Compound  Space group  System  Functional  Remark  Result  experiment
GaInPSb  P3m1, No. 156  ε_biax = +2.4% in the (0001) plane, all other strains zero  MACE-MPA-0+D3(BJ) (machine-learned potential)  -  lowest zone-center optical phonon frequency (negative if imaginary) 50.87 cm^-1  -
AuCu3-type Sn3Y  -  -1.2% [111] uniaxial strain  DFT-PBEsol  without LO-TO splitting  top zone-centre optical mode 157 cm^-1  -
AlGaN2  P3m1, No. 156  biaxially strained by +0.75% in the (11-20) plane  DFT-PBE  -  unit-cell edge length a 3.186 angstrom; c-axis lattice parameter 5.181 angstrom; density ρ 4.574 g cm⁻³; mean distance to the closest neighbouring atom 1.929 angstrom; minimum first-shell coordination distance d_min of N 1.917 angstrom; longest N bond length in the first coordination shell 1.994 angstrom  -
ScLiBa2O4  P4/mmm, No. 123  -  DFT (LDA)  -  theoretical VBM–CBM gap 1.79 eV  -
LaRh2As2  P4/nmm  -1.5% biaxial strain in the (001) plane  DFT (r2SCAN)  -  out-of-plane strain normal to (001) 1.722 %  -
CrMoSi2  P2_1, No. 4  biaxially strained by -1.6% in the (001) plane  DFT (r2SCAN)  doubtful  max. atomic spin moment m_s 1.821 μ_B  -
NiPtIr2Si4  Pm, No. 6  -  PW91  -  D(E) averaged from about 0.2 eV below to about 0.2 eV above E_F 0.192 states/eV per atom  -
Al2PAs  P-4m2, No. 115  constrained to the Ga2PAs lattice  DFT (LDA)  -  theoretical min. direct gap 1.409 eV  -
Hf2ZrSr3O9  P4/mmm, No. 123  biaxially strained by -1.5% in the (001) plane  DFT-PBEsol  -  unit-cell edge length a 4.052 angstrom; c-axis lattice parameter 12.42 angstrom; density ρ 6.961 g cm⁻³; mean distance to the closest neighbouring atom 2.202 angstrom; minimum first-shell coordination distance d_min of O 2.026 angstrom; longest O bond length in the first coordination shell 2.083 angstrom  -
AlScLi2O4  P-3m1, No. 164  -  SevenNet-0 (machine-learned potential)  without LO-TO splitting  top zone-centre optical mode 895 cm^-1  -
half-Heusler PtMnSb  -  -  DFT (LDA)  doubtful  D(E) averaged from about 0.4 eV below to about 0.4 eV above E_F 0.277 states/eV per atom  -
HTT NiLa2O4  -  -  DFT-PBEsol  -  volume 13.8 Å3/atom  volume = 13.61 Å³/atom (diffraction)
Sn2HfBa3O9  P4/mmm, No. 123  -  DFT (r2SCAN)  -  volume 14.2 Å3/atom  -
Ga2Al3N5  I-4m2  at 6 GPa  PBE+D3  -  directional harmonic mean hole mass ⟨1/m_h*⟩⁻¹ 0.648 m₀  -
NbBiLi2S6  R3, No. 146  -  SevenNet-l3i5 (machine-learned potential)  -  elastic stiffness constant C11 43.73 GPa; elastic stiffness constant C12 21.41 GPa; elastic stiffness constant C13 24.12 GPa; elastic stiffness constant C33 43.30 GPa; elastic stiffness constant C44 1.76 GPa  -
fcc gold  -  -  optB88-vdW  -  volume 17.9 Å3/atom  volume = 16.96 Å³/atom (diffraction)
CuPtCo  P3m1, No. 156  -  PET-OMat-S (machine-learned potential)  -  bulk modulus K 186 GPa  -
LaPb2TaO6  Amm2  -  r2SCAN+rVV10  -  m_e* 0.51 m₀  -
Al2B2N3Sb  Amm2, No. 38  -  revPBE  -  D(E) averaged from about 0.2 eV below to about 0.2 eV above E_F 0.173 states/eV per atom  -
TaFeSr2O6  P4/mmm, No. 123  +1% [100] uniaxial strain  DFT (r2SCAN)  -  D(E) averaged from about 0.2 eV below to about 0.2 eV above E_F 0.139 states/eV per atom; spin polarisation of the electronic states near the Fermi level -66.27 %; max. atomic spin moment m_s 4.000 μ_B; strain energy 1.113 meV per atom; stress along the uniaxial loading direction (positive for tension) 3.006 GPa  -
NbWCN  Pmm2, No. 25  -  PET-MAD-S 1.6 (machine-learned potential)  -  formation energy from the elements -0.64 eV/atom  -
LuTaO4  I-4m2  -  WC  doubtful  m_e* 0.48 m₀  -
Cu2SrO2  I4_1/amd, No. 141  biaxially strained by +0.8% in the (001) plane  DFT-PBE  -  unit-cell edge length a 5.596 angstrom; c-axis lattice parameter 9.806 angstrom; density ρ 5.336 g cm⁻³; mean distance to the closest neighbouring atom 1.977 angstrom; minimum first-shell coordination distance d_min of Cu 1.857 angstrom; longest Cu bond length in the first coordination shell 1.857 angstrom  unstrained Cu2SrO2 (I41/amd): a = 5.48 Å (single crystal, X-ray diffraction), density = 5.54 g/cm³ (single crystal, X-ray density, X-ray diffraction)
Zr3HfO8  P-4m2, No. 115  -  revPBE  -  volume 11.7 Å3/atom  -